AGSe (AgGaSe₂) [P4₂/m, no. 84] by rSCAN -> volume 31.4 Å³ per atom; vs experimental value: AgGaSe2 (I-42d): volume = 24.26 Å³/atom (diffraction)
C₁₀H₁₀Cl₂CdN₆O₂ [P1̄, no. 2], +2.4% biaxial (001) strain at constant perpendicular cell length by r2SCAN+D3(BJ) (remark: doubtful) -> CBM effective mass 4.69 m₀
Mn4FePtNi4 [P4mm] by PET-OMat-S (machine-learned potential) (remark: doubtful: it relaxed to a cell whose proportions differ from the given one's by over 8%) -> volume 12.7 Å³ per atom
C₄H₁₂F₄O₂Se₂Pb₂ [P1̄, no. 2], at 4.5 GPa by rVV10 -> volume 10.0 Å³ per atom
AsGa₃N₄ [Pmm2, no. 25] by DFT (PBEsol) (remark: without LO-TO splitting) -> highest Γ-point phonon frequency 644 cm-1
Hf₄Mg₂CN [P3̄m1, no. 164] by PET-OMAD-S (machine-learned potential) -> E_f -0.74 eV/atom
Ba₃SSe₂ [Immm, no. 71] by TASK -> directional harmonic mean hole mass ⟨1/mh*⟩⁻¹ 0.626 m₀
SnAuPd [R3m, no. 160] by r2SCAN meta-GGA -> E_f -0.20 eV/atom
AlFeMn₇Ta₃ [P3m1, no. 156] by AM05 -> net magnetic moment μ 0.24 μB/atom
Ni₆PtW [P4/mmm, no. 123] by PET-OMat-S (machine-learned potential) (remark: without LO-TO splitting) -> highest Γ-point phonon frequency 256 cm-1
Hg₃CdSe₃Te [Amm2, no. 38] by HSE06 hybrid DFT -> volume 30.8 Å³ per atom
Al₄Ni₂CoPt [Amm2, no. 38] by DFT (PBEsol) -> volume 12.3 Å³ per atom
PbSnCa₂AsP [P4mm, no. 99], +3% (001) biaxial strain by DFT (PBEsol) -> density of electronic states g(E) within roughly 0.2 eV on either side of the Fermi level 0.252 states/eV per atom, strain energy 16.26 meV/atom, average in-plane stress (σxx + σyy)/2 (tensile > 0) 3.116 GPa
HgAg₂SiOTe₃ [Cm, no. 8] by MACE-MPA-0+D3(BJ) (machine-learned potential) (remark: without LO-TO splitting) -> highest Γ-point phonon frequency 836 cm-1
CsFe2P2 [I4/mmm] by r2SCAN+SOC -> density of electronic states g(E) within roughly 0.2 eV on either side of the Fermi level 0.695 states/eV per atom
Nb3VAu2 [P1] by r2SCAN meta-GGA -> E_f -0.10 eV/atom
CdZnRu₄Y₆ [P4/mmm, no. 123], -2.25% strain along [001], no Poisson relaxation by optPBE-vdW -> density of electronic states g(E) within roughly 0.4 eV on either side of the Fermi level 0.633 states/eV per atom
MnCrV₈ [C2/m, no. 12] by HSE06 hybrid DFT -> E_f 0.16 eV/atom
Pt₇Co [Fm3̄m, no. 225] by EAM (force field) -> aggregate compressional wave velocity VP 4.382 km/s, transverse elastic wave velocity in the polycrystal 1.934 km/s, elastic Debye temperature θD 266.5 K
YLuTa2O8 [I-4] by r2SCAN meta-GGA -> CBM effective mass 1.99 m₀
Co₄IrZr [F4̄3m, no. 216], ε_[001] = +1%, uniaxial by HSE06 hybrid DFT -> density of electronic states g(E) within roughly 0.2 eV on either side of the Fermi level 0.445 states/eV per atom, spin polarisation near the Fermi level -8.06 %, largest on-site spin moment 2.155 μ_B
Cs3Na3Bi2 [P3m1] by r2SCAN meta-GGA -> volume 45.8 Å³ per atom
W₃TaS₇Te [P3m1, no. 156] by vdW-DF-C09 -> density of electronic states g(E) within roughly 0.4 eV on either side of the Fermi level 0.202 states/eV per atom
cerium mononitride (CeN) [Fm3̄m, no. 225], +1% biaxial (111) strain at constant perpendicular cell length by r2SCAN meta-GGA -> Fermi-surface average of vF 2.175 10⁵ m/s, strain energy 3.006 meV/atom, average in-plane stress (σxx + σyy)/2 (tensile > 0) 3.561 GPa
Ni2PtAl3 [P3m1] by DFT (PBEsol) -> volume 13.4 Å³ per atom
PtRuSc₂ [Fm3̄m, no. 225] by DFT (PBEsol) -> calculated energy gap 0.00 eV
Ge2N2O [Cmc21], +1.12% shear strain between [100] and [010] by HSE06 hybrid DFT -> calculated energy gap 4.53 eV
V₂TiSrO₈ [P3̄m1, no. 164], +1.2% (112̄0) biaxial strain by PET-OMat-S (machine-learned potential) -> volume 15.5 Å³ per atom
rock-salt tin(II) telluride, ε_[001] = -1.6%, uniaxial by OFR2 -> volume 30.8 Å³ per atom; vs experimental value: unstrained SnTe (Fm-3m): volume = 31.45 Å³/atom (diffraction)
Ti4NiAg [P4/mmm] by r2SCAN meta-GGA -> density of electronic states g(E) within roughly 0.2 eV on either side of the Fermi level 0.663 states/eV per atom
Zr3AlN [Cmcm], +1% uniaxial strain along [010] by HSE06 hybrid DFT -> volume 17.4 Å³ per atom
Ba2RuN2 [I4/mmm] by DFT (PBEsol) -> C44 16.92 GPa, VRH Poisson's ratio 0.323, aggregate compressional wave velocity VP 3.965 km/s, transverse elastic wave velocity in the polycrystal 2.026 km/s, elastic Debye temperature θD 241.9 K